Simulation summary

## InAuNb in P6_3/mmc, No. 194
DFT-PBEsol results
enthalpy of formation: -0.03 eV atom⁻¹

## beta-iron disilicide, at 2 GPa
r²SCAN+rVV10 results
atomic volume: 12.0 Å3/atom
observed: FeSi2 (Cmce) at ambient pressure: volume = 12.54 Å³/atom (diffraction)

## C11H24Cl6In2Te2 in P-1
LC-ωPBE results
calculated direct gap E_g,dir: 9.820 eV

## AlScMg4O7 in P6_3/mmc, No. 194
DFT-r2SCAN results
average electron effective mass: 0.46 m_e

## Rb4ZnCdGeSn in Cm, No. 8
mBJ results
harmonic mean of the directional hole effective masses: 1.539 m_e

## NiCo5Al2 in I4/mmm, No. 139
EAM (force field) results
elastic stiffness constant C44: 64.44 GPa
VRH Poisson's ratio: 0.354
longitudinal wave speed c_L in a polycrystal: 5.187 km s⁻¹
shear sound speed (polycrystalline): 2.463 km s⁻¹
Debye characteristic temperature from elastic data: 356.8 K

## MoSe2 (molybdenum diselenide) in P-6m2, No. 187, at 2 GPa
DFT (LDA) results
harmonic mean of the directional hole effective masses: 0.996 m_e
observed: MoSe2 (phase not stated): hole mass = 0.75 m_e (monolayer, spin-resolved, heavier of two spin-split valence bands)

## BaYMn2O6 in P4/mmm
DFT-PBEsol results
shear sound speed (polycrystalline): 3.987 km s⁻¹
Debye characteristic temperature from elastic data: 590.0 K

## Pb8S5SeTe2 in P2/m, No. 10, +4.5% uniaxial strain parallel to [001]
DFT-HSE06 results
a: 7.438 Å
length of lattice vector b: 4.262 Å
unit cell dimension c: 15.03 Å
ρ: 7.622 g cm⁻³
mean nearest-neighbor separation: 3.023 Å
min. S–1NN distance: 2.976 Å

## PbGa2BaO6 in R-3, No. 148
SevenNet-0 (machine-learned potential) results
elastic stiffness constant C44: 23.06 GPa
VRH Poisson's ratio: 0.326
longitudinal wave speed c_L in a polycrystal: 4.747 km s⁻¹
shear sound speed (polycrystalline): 2.410 km s⁻¹
Debye characteristic temperature from elastic data: 318.3 K

## Nb2ScLuSi2 in Ima2, No. 46
PET-OMAD-S (machine-learned potential) results
bulk modulus: 105 GPa

## Ca3SiO in Imma, No. 74
DFT-HSE06 results
longest Si–X distance (X = first-shell neighbor): 3.582 Å

## PdCs2H6 in Fm-3m, No. 225
DFT (LDA) results
remark: doubtful
harmonic mean of the directional hole effective masses: 1.500 m_e

## LaRuGeSi in P21/m
DFT-HSE06 results
calculated energy band gap: 0.00 eV

## SnSbSe2 in P2_1/m, No. 11
DFT-HSE06 results
DOS near E_F (about ±0.2 eV): 0.159 states/eV per atom

## Cd2Pd5Ni in I4/mmm, No. 139
DFT-PBEsol results
atomic volume: 15.0 Å3/atom

## GaB4AsSb4 in Cm
DFT-PBEsol results
atomic volume: 18.7 Å3/atom

## LiGe2P3 in Imm2
DFT-PBEsol results
Voigt–Reuss–Hill shear modulus: 29.28 GPa
Young's modulus (Voigt–Reuss–Hill average): 75.03 GPa
VRH Poisson's ratio: 0.281
longitudinal wave speed c_L in a polycrystal: 5.347 km s⁻¹
shear sound speed (polycrystalline): 2.950 km s⁻¹
Debye characteristic temperature from elastic data: 359.6 K

## BiO2 (bismuth dioxide) in C2/c, No. 15
DFT-HSE06 results
calculated direct gap E_g,dir: 2.245 eV
observed: optical gap = 2.0 eV (at an unstated temperature)

## InPd2Pt3 in Fddd, No. 70, at 10 GPa
PBEsol+DMFT results
largest local d moment surviving at long times in the paramagnet: 0.028 μB
largest instantaneous d-electron local moment: 0.705 μB
quasiparticle mass enhancement: 1.014

## Fe5Ni6Al in Immm
PET-OMat-S (machine-learned potential) results
bulk modulus: 159 GPa

## Cd3STe2 in Imm2, No. 44, -3% (001) biaxial strain, out-of-plane dimension fixed
DFT-r2SCAN results
remark: doubtful
harmonic mean of the directional hole effective masses: 0.240 m_e
E(ε) − E(0): 20.31 meV/atom

## MgPd2Ga in Fm-3m
DFT-PBEsol results
bulk modulus: 137 GPa

## FeGe2 (iron digermanide) in P4/mmm, No. 123, alternating spin-up and spin-down (110) planes
DFT-PBEsol results
DOS near E_F (about ±0.4 eV): 0.581 states/eV per atom
maximum spin magnetic moment on a single atom: 0.000 μB
E − E_FM (reference started ferromagnetic): 1.82 meV per Fe atom
observed: FeGe2 (I4/mcm): ordered moment = 1 μB (for Fe, 4.2 K, approximate)

## NiZrSi2 in Cmcm, No. 63
DFT-PBEsol results
bulk modulus: 171 GPa

## SnAlV6 in P-3, No. 147
MS-PBEl results
remark: doubtful: it includes the strain energy of another functional's geometry
energy relative to the Pm-3 ordering: -25.80 meV/atom

## AlGa7Se5S3 in P3m1, No. 156, [1-100], [11-20] shear strain component = +6.75%
rev-vdW-DF2 results
calculated direct gap E_g,dir: 0.992 eV

## PbBF5 in Pmn2_1, No. 31
HSE06+BSE results
lowest direct exciton binding energy: 1.508 eV
energy of the first bright exciton: 5.621 eV
photon energy at which the absorption coefficient reaches 10 μm⁻¹: 5.417 eV
reflectance R at λ = 589 nm: 8.034 %
refractive index at 589 nm: 1.791

## Cd3SSeTe in Imm2, No. 44
DFT-PBEsol results
atomic volume: 23.0 Å3/atom

## Sr2Ni2As2N in C2/m, +2% uniaxial strain along [001]
DFT-r2SCAN results
a: 11.61 Å
length of lattice vector b: 3.958 Å
unit cell dimension c: 7.192 Å
ρ: 5.673 g cm⁻³
mean nearest-neighbor separation: 2.210 Å
min. As–1NN distance: 2.357 Å

## Ag2Mg2Sr in I4/mmm, No. 139, at the lattice parameters of SrMg2Zn2
HISS results
DOS near E_F (about ±0.2 eV): 0.483 states/eV per atom

## C14H24Si2 in C2/m, No. 12, at 2 GPa
r²SCAN+rVV10 results
atomic volume: 8.4 Å3/atom
observed: C14H24Si2 (C2/m) at ambient pressure: volume = 10.27 Å³/atom (173 K, diffraction)